DFT results

| compound | symmetry | system | functional | atomic volume [Å^3/atom] | measured |
|---|---|---|---|---|---|
| rocksalt germanium carbide | - | biaxially strained by +1.5% in the (001) plane | DFT (r2SCAN) | 10.4 | - |
| Ti3WSi8 | Amm2 | - | DFT (r2SCAN) | 14.4 | - |
| FePtNi | P3m1, trigonal | - | PET-OMat-S (machine-learned potential) | 13.1 | - |
| lithium metaborate (LiBO2) | P3m1, trigonal | - | DFT (LDA) | 7.1 | LiBO2 (P21/c): volume = 9.26 Å³/atom (diffraction) |
| ordered Sn0.125Ge0.875 | P3m1, trigonal | - | DFT (PBEsol) | 24.2 | - |
| Yb | P63/mmc | - | DFT (LDA) | 33.8 | Yb (Fm-3m): volume = 41.28 Å³/atom (diffraction) |
| silver arsenide (Ag3As) | Pmm2, orthorhombic | biaxially strained by -2% in the (001) plane | DFT (r2SCAN) | 17.7 | - |
| B2 ScRu | Pm-3m, cubic | biaxially strained by +1% in the (111) plane | DFT (PBE) | 16.7 | unstrained ScRu (Pm-3m): volume = 16.43 Å³/atom (diffraction) |
| ordered Zr0.25Ti0.75Si0.75Ge0.25 | Pm, monoclinic | biaxially strained by +2.4% in the (001) plane | PET-OMat-S (machine-learned potential) | 16.5 | - |
| L12 AgPt3 | Pm-3m | - | PET-OMat-S (machine-learned potential) | 16.0 | volume = 14.83 Å³/atom (diffraction) |
| PbSiS3 | R3c, rhombohedral | +1% [0001] uniaxial strain | DFT (PBEsol) | 26.9 | - |
| ordered Sn0.5Si0.5O2 | C2, monoclinic | +3% [001] uniaxial strain | MACE-MPA-0 (machine-learned potential) | 19.2 | - |
| Hg3S2Se | I-4m2, tetragonal | - | DFT (PBEsol) | 26.6 | - |
| LaLuSc2O6 | P-3m1, trigonal | - | DFT (LDA) | 13.5 | - |
| KLaTi2O6 | Amm2, orthorhombic | biaxially strained by +2% in the (001) plane | PET-MAD-S 1.6 (machine-learned potential) | 12.2 | - |
| LaMn3Ga2 | P6/mmm | - | DFT (PBE) | 17.4 | - |
| PrSmO3 | P3m1, trigonal | - | DFT (PBEsol) | 14.3 | - |
| SrCd2Sb2 | P-3m1 | - | SevenNet-l3i5 (machine-learned potential) | 31.6 | volume = 30.04 Å³/atom (diffraction) |
| vacancy-ordered double perovskite Cs2SnCl6 | Fm-3m | -1.5% biaxial strain in the (001) plane | DFT (r2SCAN) | 31.3 | unstrained Cs2SnCl6 (Fm-3m): volume = 30.77 Å³/atom (diffraction) |
| Ag2BiNbO6 | R-3, rhombohedral | under 2 GPa | DFT (PBE) | 13.0 | - |
| zincblende boron phosphide | F-43m, cubic | +1.5% [111] uniaxial strain | DFT (r2SCAN) | 11.8 | unstrained BP (F-43m): volume = 11.68 Å³/atom (diffraction) |
| LaLuAl2O6 | P-3m1, trigonal | under 3 GPa | DFT (r2SCAN) | 12.2 | - |
| cubic strontium zirconate | - | under 5 GPa | rigid-ion Morse (force field) | 14.0 | SrZrO3 (Pnma) at ambient pressure: volume = 13.79 Å³/atom (diffraction) |
| Nb2WMoSe8 | Imm2 | - | r2SCAN+rVV10 | 21.5 | - |